Formula & Symmetry & System & Functional & Remark & Result & lab value \\
\hline
YAlSi & P31m, trigonal & neutral B$_\text{i}$, 27-atom simulation cell, with respect to the elemental phases & DFT-LDA & doubtful: it includes the strain energy of another functional's geometry & defect formation energy 0.45 eV & - \\
CoAgCu$_5$ & P1, triclinic & Fe$_\text{Cu}$ (next to 1 Ag, 1 Co and 10 Cu), 1 out of 20 & r2SCAN meta-GGA & - & unit-cell edge length a 3.660 Å; unit-cell parameter b 4.521 Å; unit cell dimension c 5.803 Å; ⟨d⟩ from the doped site to its 12 NNs 2.581 Å; change in average atomic volume 0.373 % & - \\
wurtzite indium(III) phosphide & - & - & M05-2X & - & calculated largest spacing between adjacent energy levels near the Fermi level 3.832 eV; calculated HOMO-LUMO gap 3.832 eV & InP (P63mc): band gap = 1.42 eV (nanostructure, 300 K, photoluminescence) \\
CsCu$_3$S$_2$ & P$\bar{3}$m1, trigonal & neutral Cu$_\text{S}$, 36-atom simulation cell, with respect to the elemental phases & r²SCAN+rVV10 & - & defect formation energy 4.95 eV & - \\
TiMo$_2$S$_6$ & Cm, monoclinic & - & r²SCAN+D3(BJ) & - & electronic density of states near the Fermi level (within about 0.4 eV) 0.336 states/eV per atom & - \\
MgScPt & Pnma & neutral Pt vacancy, 24-atom cell, from the pure elements & DFT-LDA & doubtful: it includes the strain energy of another functional's geometry & defect formation energy 3.04 eV & - \\
Cs$_2$PtHgBr$_6$ & I4/mmm, tetragonal & (100) surface plane, d$_{slab}$ = 15.6 Å & GGA-PBEsol & - & IP 5.58 eV & - \\
RbSrSb & P4/nmm & (100) surface, 11.2 Å film & r2SCAN meta-GGA & - & electron affinity (EA) 1.88 eV & - \\
Hf3Ti2S10 & C2/m & sheet, 1 layer & r²SCAN+D3(BJ) & - & cleavage energy E$_{cl}$ 0.36 J/m2 & - \\
Sr$_2$InSn & Fm$\bar{3}$m, cubic & (110) surface plane, d$_{slab}$ = 5.6 Å & vdW-DF-cx & - & calculated band-gap energy 0.00 eV & - \\
AgAu5Cu10 & Immm & - & r2SCAN meta-GGA & - & mass per unit volume 12.98 g/cm^3; average nearest-neighbor distance ⟨d$_{NN}$⟩ 2.640 Å; unit-cell edge length a 7.472 Å; unit-cell parameter b 7.656 Å; unit cell dimension c 7.731 Å; average distance d$_{avg}$ from Au to the 12 nearest atoms 2.701 Å & - \\
WPt$_3$Ni & - & thin (010)-oriented layer, thickness ≈ 14 Å, indices referred to the ordered cell, Pd substituted for the outermost Pt & GGA-PBEsol & - & electronic density of states near the Fermi level (within about 0.2 eV) 0.809 states/eV per atom & - \\
In2GaAl5N8 & Cm & neutral Ga-on-In antisite (site 1 of 2), 32-atom cell & r2SCAN meta-GGA & - & average nearest-neighbor outward relaxation at the defect site -0.149 Å; largest atomic shift in the host crystal 0.165 Å & - \\
TaNb$_2$As & I$\bar{4}$, tetragonal & - & r2SCAN meta-GGA & - & unit-cell edge length a 10.35 Å; unit cell dimension c 5.165 Å; mass per unit volume 10.60 g/cm^3; average nearest-neighbor distance ⟨d$_{NN}$⟩ 2.615 Å; shortest interatomic distance d$_{min}$ 2.609 Å & - \\
Mg$_4$RhAu$_2$Ag & R$\bar{3}$m, rhombohedral & Cd$_\text{Mg}$ (next to 3 Ag, 4 Au, 6 Mg and 1 Rh), 1 out of 16 & r2SCAN meta-GGA & - & unit-cell edge length a 4.552 Å; unit cell dimension c 22.51 Å; ⟨d⟩ from the doped site to its 14 NNs 3.025 Å; change in average atomic volume 0.495 % & - \\
TiNbCN & P-6m2 & - & mTASK & - & electronic density of states near the Fermi level (within about 0.4 eV) 0.448 states/eV per atom & - \\
Sr$_3$Nb$_2$O$_8$ & R$\bar{3}$m, rhombohedral & - & MS2 & - & calculated band-gap energy 4.64 eV & - \\
Sn$_4$Ge$_4$Se$_7$S$_5$ & P1, triclinic & - & r²SCAN+rVV10 & - & heat of formation -0.42 eV atom⁻¹ & - \\
Sr2Ag2ZrSe5 & C2/m & - & SevenNet-0+D3(BJ) (machine-learned potential) & - & heat of formation -1.27 eV atom⁻¹ & - \\
Ti2MoNi & P4/mmm & - & SevenNet-l3i5 (machine-learned potential) & - & cell volume per atom 14.7 Å3/atom & - \\
InGa$_2$AlP$_4$ & P3m1, trigonal & (11$\bar{2}$0) surface plane, d$_{slab}$ = 9.8 Å & HISS & doubtful: it includes the strain energy of another functional's geometry & E$_{surf}$ 0.78 J/m2 & - \\
AgCu$_2$PS$_4$ & Pmn2$_1$, orthorhombic & Pb$_\text{Cu}$, 1 out of 8 & HSE06 hybrid DFT & doubtful & calculated largest spacing between adjacent energy levels near the Fermi level 0.820 eV & - \\
β-gallium monosulfide & - & Cr$_\text{Ga}$, 1 out of 16 & MS-B86bl & - & cell spin magnetic moment 2.996 μ_B; maximum site-projected spin moment 3.051 μ_B & - \\
CoPd$_3$Ni$_4$ & I4/mmm, tetragonal & (100) surface plane, d$_{slab}$ = 5.5 Å & HISS & doubtful: the cells may be in different spin or electronic states, so their differences needn't come from the stated change & WF 4.45 eV & - \\